When Ti2Pt2GeSi (P-4m2) (+6.75% shear strain between [001] and [110]) is calculated with SCAN, the theoretical minimum direct band gap is 0.882 eV. We ran PBE on trigonal MgCdS2 (P3m1, no. 156) and found that its atomic volume is 24.6 Å3/atom. When tetragonal PtAu (P4/mmm, no. 123) is calculated with PBEsol, the crystallographic density D_x is 20.39 g/cm³, the ⟨d_NN⟩ is 2.798 Å, the lattice parameter a is 2.798 Å, the c is 4.079 Å and the average distance from the Au site to its 12 nearest neighbors is 2.827 Å. When rock-salt ZrN (Fm-3m) is calculated with PBEsol (remark: without LO-TO splitting), the top zone-centre optical mode is 502 cm^-1. We ran PBEsol on φ-AgIn2 (I4/mcm) (+1% biaxial strain in the (001) plane) and found that its electron-phonon resistivity at 300 K is 10.6 micro-ohm cm. When trigonal titanium aluminide (TiAl) (P-3m1, no. 164) is calculated with PBEsol, the electron-phonon resistivity at 300 K is 44.3 micro-ohm cm. As measured, TiAl (P4/mmm) has a resistivity of 31 μΩ cm (295 K). We ran PBEsol on orthorhombic B3PAsSb (Imm2, no. 44) and found that its theoretical minimum direct band gap is 0.452 eV. We ran PBEsol on NaNGeO (R3m) (remark: doubtful: the cell is unstable against strain in DFT) and found that its elastic stiffness constant C11 is 32.10 GPa, its elastic stiffness constant C12 is 15.48 GPa, its elastic stiffness constant C13 is 16.83 GPa, its elastic stiffness constant C33 is 89.62 GPa and its elastic stiffness constant C44 is -86.67 GPa.